{"compound": "Ga2PAs", "space_group": "Pmn21", "system": "+0.8% uniaxial strain along [010]", "experimental value": "GaP0.5As0.5 (alloy, F-43m): smallest direct gap 2.04 eV (polycrystal, 1e+17 carriers per cm³, 300 K, electroreflectance)", "method": "HSE06@PBE", "calculated smallest direct gap [eV]": 1.927}
{"compound": "GeN₄Si₂", "space_group": "P2₁/m, no. 11", "system": "+1% isotropic strain within the (010) plane", "method": "DFT (PBEsol)", "volume [Å³ per atom]": 11.3}
{"compound": "silver(I) sulfide", "space_group": "P4₃2₁2, no. 96", "method": "r2SCAN meta-GGA", "highest zone-centre vibration of the computed cell [cm⁻¹]": 266.0}
{"compound": "Al₂InN₆Sc₃", "space_group": "Cm, no. 8", "method": "PET-MAD-S 1.6 (machine-learned potential)", "volume [Å³ per atom]": 12.3}
{"compound": "SSeSn₃Te", "space_group": "P3m1, no. 156", "method": "r2SCAN meta-GGA", "remark": "doubtful: the gap is so narrow that the bands may be inverted", "mean electron effective mass [electron masses]": 0.15}
{"compound": "CN₂Ta₂V", "space_group": "Amm2, no. 38", "method": "PET-OMat-S (machine-learned potential)", "shear modulus (Hill average) [GPa]": 159.1, "Young's modulus (Hill average) [GPa]": 401.0}
{"compound": "Heusler TiCo2Mn", "space_group": "Fm-3m", "method": "PET-OMat-S (machine-learned potential)", "longitudinal speed of sound in a polycrystal [km/s]": 5.993, "transverse speed of sound in a polycrystal [km/s]": 3.429, "elastic Debye temperature [K]": 488.7}
{"compound": "Al₂B₃N₂P₃", "space_group": "Cm, no. 8", "method": "vdW-DF-cx", "density of states within about 0.2 eV of the Fermi level [states/eV per atom]": 0.119}
{"compound": "Sc2AgTiN4", "space_group": "P-6m2", "method": "SCAN", "density of states within about 0.2 eV of the Fermi level [states/eV per atom]": 0.166}
{"compound": "FeB-type MnB", "space_group": "Pnma", "system": "at 4.5 GPa", "experimental value": "MnB (Pnma): a = 5.56, b = 2.977, c = 4.145 Å (diffraction, on the paper's own axes); MnB (Pnma) at ambient pressure: density 6.2 g/cm³ (288 K)", "method": "DFT (PBEsol)", "lattice constant a [Å]": 5.332, "lattice constant b [Å]": 2.949, "lattice constant c [Å]": 4.052, "density [g/cm³]": 6.855, "mean distance to the nearest neighbour [Å]": 1.961, "shortest distance from B to its first shell of neighbours [Å]": 1.792}
{"compound": "Ni₂PdPt", "space_group": "P4mm, no. 99", "method": "DFT (PBE)", "density of states within about 0.2 eV of the Fermi level [states/eV per atom]": 1.386, "mean Fermi velocity [10⁵ m/s]": 2.696, "spin polarisation near the Fermi level [%]": -57.50, "largest spin moment on one atom [μB]": 0.774, "Drude plasma energy (mean over directions) [eV]": 5.877, "Drude plasma energy (in the basal plane) [eV]": 6.205}
{"compound": "AgZr", "space_group": "Pm3̄m, no. 221", "method": "r2SCAN meta-GGA", "density of states within about 0.2 eV of the Fermi level [states/eV per atom]": 1.552, "mean Fermi velocity [10⁵ m/s]": 2.795, "energy relative to the P4/nmm structure [meV/atom]": 186.1}